Computed values

We ran PBEsol+D3(BJ) on Ba1 F6 Te1 (C2/m, no. 12) (on the lattice of SrTeF6) (remark: doubtful: a control may not isolate what it is meant to, or may not be quite as described) and found that its computed smallest direct gap is 4.261 eV.

When In1 O2 V1 (R-3m, no. 166) is calculated with PBEsol, the formation energy is -1.76 eV/atom.

We ran SCAN0 on Li1 Lu1 S2 (P-3m1, no. 164) and found that its computed band gap is 3.90 eV.

We ran HSE06 on titanium monosulphide (Cmcm, no. 63) and found that its formation energy is -1.55 eV/atom. Experimentally, TiS (hexagonal, P63/mmc) has a formation enthalpy of -269 kJ/mol (298 K).

We ran PBEsol on Si1 Ta1 (Cmcm, no. 63) and found that its density of states within about 0.2 eV of the Fermi level is 0.515 states/eV per atom.

We ran r²SCAN+rVV10 on Au1 Cs2 Cu1 O4 (Amm2, no. 38) (remark: doubtful: it includes the strain energy of another functional's geometry) and found that its formation energy is -1.04 eV/atom.

When Cd6 S5 Se1 (P-62m, no. 189) is calculated with PET-OMat-S+D3(BJ) (machine-learned potential), the lowest optical phonon at the zone centre (negative if imaginary) is 57.38 cm⁻¹.

When Al1 Ga1 N3 Sc1 (Imm2, no. 44) is calculated with evGW@r²SCAN, the computed smallest direct gap is 4.010 eV.

When Cl2 Li1 O4 Sb3 (Amm2, no. 38) (+2% biaxial strain in the (100) plane) is calculated with r²SCAN (remark: without LO-TO splitting), the highest zone-center phonon frequency is 573 cm-1.

We ran r²SCAN on Hg2 Mg1 Te6 Zn3 (P3m1, no. 156) (remark: without LO-TO splitting) and found that its highest zone-center phonon frequency is 275 cm-1.

We ran PBEsol on Al1 Ba2 Si3 (Imm2, no. 44) and found that its density of states within about 0.2 eV of the Fermi level is 0.450 states/eV per atom, its shear modulus (Hill average) is 33.94 GPa, its Young's modulus (Hill average) is 83.13 GPa, its Drude plasma energy (mean over directions) is 3.083 eV, its resistivity times mean free path, ρλ (mean over directions) is 25.34 10⁻¹⁶ Ω m² and its Poisson's ratio (Hill average) is 0.225.

We ran rigid-ion Morse (force field) on Ruddlesden-Popper Ba2ZrO4 (I4/mmm, no. 139) and found that its volume is 17.0 Å³/atom. In experiments on Ba2ZrO4 (I4/mmm), the volume is 17.16 Å³/atom (diffraction).